PET-OMat-S (machine-learned potential) gives Co2Pt in #164 a mean atomic volume of 12.8 Å3/atom.
GFN1-xTB (tight binding) gives 3R-S2W in #160 (remark: doubtful: it relaxed to a cell whose proportions differ from the given one's by over 8%) a mean atomic volume of 16.9 Å3/atom. As measured, it has a volume of 17.74 Å³/atom (diffraction).